Calculated properties

compound; symmetry; case; method; remark; result; lab value
LaCoBN(100) surface; P4/nmm; 9.2-Å-thick slab; LDA; -; work function 3.33 eV; -
Ga3NPAs; Imm2; -; HSE; -; "lattice constant a 3.700 Å; lattice constant b 3.700 Å; lattice constant c 15.49 Å; density 5.155 g/cm³; mean distance to the nearest neighbour 2.213 Å; shortest distance between two atoms 2.086 Å"; -
ordered InAs0.5Sb0.5; P1; neutral vacant Sb site (site 2 of 2), supercell of 32 atoms; WC; -; "calculated widest gap near the Fermi level 0.305 eV; calculated gap between filled and empty levels 0.000 eV"; InAs0.5Sb0.5 (alloy, zinc blende, F-43m): band gap = 0.11 eV (film, 5 K, magneto-infrared transmission)
Ag8In3; C2/m; -; r²SCAN+D3(BJ)-ATM; -; volume 18.2 Å³ per atom; -
V6MnIn intermetallic; Pm-3; Ti on the Mn site, site fraction 1/4; SOGGA11; doubtful: it includes the strain energy of another functional's geometry; substitution energy 0.48 eV; -
Sc3Rh4Ga intermetallic; R-3m; -; r²SCAN+rVV10; -; density of states within about 0.4 eV of the Fermi level 0.299 states/eV per atom; -
Ta5V4Mo intermetallic; Cm; -; TM; -; density of states within about 0.4 eV of the Fermi level 1.381 states/eV per atom; -
Ga7AlTeSe7; P3m1; neutral vacant Se site (site 6 of 7), 48-site supercell, all Δμ = 0 relative to the elemental phases; LDA; doubtful: it includes the strain energy of another functional's geometry; formation energy 2.99 eV; -
Ba2CaScTi2O9; P-3m1; -; SevenNet-0 (machine-learned potential); -; formation energy -3.04 eV per atom; -
Ag4SnSiS2Te4; Cm; -; GGA-PBEsol; -; formation energy -0.11 eV per atom; -
C14 TiZn2; P63/mmc; -; r²SCAN; -; volume 14.8 Å³ per atom; volume = 15.19 Å³/atom (diffraction)
Sc5GeTe5; P-1; I substituting for Te (site 3 of 3), 1 in 15; LDA; doubtful: it includes the strain energy of another functional's geometry; substitution energy -0.05 eV; -
BaCu intermetallic; R-3m; Y on the Ba site, site fraction 1/14; HSE; doubtful: the cell isn't fully relaxed; density of states within about 0.4 eV of the Fermi level 0.657 states/eV per atom; -
wurtzite CdSe; -; Be on the Cd site, doped with 12.5% beryllium; vdW-DF3-opt2; -; "calculated widest gap near the Fermi level 0.725 eV; calculated gap between filled and empty levels 0.725 eV"; undoped CdSe (P63mc): band gap = 1.73 eV (bulk)
Hf4SiN3; P63/mmc; -; r²SCAN-L; doubtful: the k-mesh, or the interpolation on it, may be too coarse; density of states within about 0.4 eV of the Fermi level 0.369 states/eV per atom; -
In5N2PAs2; R3m; -; GGA-PBEsol; -; formation energy 0.08 eV per atom; -
niobium rhodium antimonide (NbRhSb); F-43m; (110) face, 10.9-Å-thick slab; HSE; -; "density of states within about 0.2 eV of the Fermi level 0.275 states/eV per atom; spin polarisation near the Fermi level 84.78 %; largest spin moment on one atom 0.573 μB"; -
lanthanum nickel oxide (La2Ni2O5); C2/c; N on the O site (4-fold site), site fraction 1/20; r²SCAN; -; "lattice constant a 7.825 Å; lattice constant b 7.719 Å; lattice constant c 7.461 Å; mean distance from the doped site to its 2 nearest neighbours 1.877 Å; change in volume per atom -0.813 %"; -
MgCu2SnSe4; P-42m; -; optPBE-vdW; doubtful: the average over energy may be far from the value at the Fermi level itself, and can even change the other way; density of states within about 0.4 eV of the Fermi level 0.252 states/eV per atom; -
Ga2Al5P5As2; Cm; -; AK13; -; "calculated widest gap near the Fermi level 2.592 eV; calculated gap between filled and empty levels 2.592 eV"; -
Ti3TaCo8 intermetallic; P-4m2; Fe on the Co site (site 1 of 2), doped with 12.5% iron; GGA-PBEsol; -; "density of states within about 0.4 eV of the Fermi level 1.353 states/eV per atom; spin polarisation near the Fermi level -12.01 %; net spin moment of the cell 3.188 μB; largest spin moment on one atom 1.401 μB"; -
C3NH5Br; -; I on the Br site in a sheet, site fraction 1/4; r²SCAN; -; "lattice constant a 5.686 Å; lattice constant b 9.011 Å; height between the outermost atoms 4.113 Å; mean distance from the doped site to its 3 nearest neighbours 2.443 Å; change in area per atom 2.488 %"; -
copper tin telluride (Cu2SnTe3); Imm2; (100) face, 4.3-Å-thick slab; PET-OMat-S (machine-learned potential); -; surface energy 0.27 J/m²; -
Fe4Co3 intermetallic; -; (001)-oriented film, slab thickness ca. 10 Å, Miller indices {100} in the underlying cubic lattice, Cr substitution at the outermost Fe positions; HSE; -; work function 4.29 eV; -
FeIr2Pd; R3m; (11-20) surface, 8.1 Å film; GGA-PBEsol; -; surface energy 2.78 J/m²; -
MgY2HfO6; P21/c; -; HSE; -; volume 12.1 Å³ per atom; -
Mg2LaPt2 intermetallic; Fmmm; -; GGA-PBEsol; -; bulk modulus 92 GPa; -
GdAlO3 perovskite(100) surface; Pnma; 8.0-Å-thick slab; HSE12s; -; largest spin moment on one atom 6.956 μB; -
Ru5PdGa6 intermetallic; C2/m; Pb on the Ga site (next to 6 Ga, 1 Pd and 7 Ru), site fraction 1/12; r²SCAN+SOC; doubtful: it includes the strain energy of another functional's geometry; substitution energy 2.28 eV; -
1T-HfTe2; P-3m1; Sc on the Hf site, site fraction 1/9; r²SCAN+D3(BJ); -; "lattice constant a 3.975 Å; lattice constant c 6.700 Å; mean distance from the doped site to its 6 nearest neighbours 2.904 Å; change in volume per atom -0.246 %"; -
Ba2SrPd intermetallic; Immm; -; GGA-PBEsol; -; lowest optical phonon at the zone centre (negative if imaginary) 55.81 cm⁻¹; -
titanium palladium silicide (TiPdSi); P-62m; (10-10) face, 14.7-Å-thick slab; r²SCAN; -; density of states within about 0.2 eV of the Fermi level 0.715 states/eV per atom; -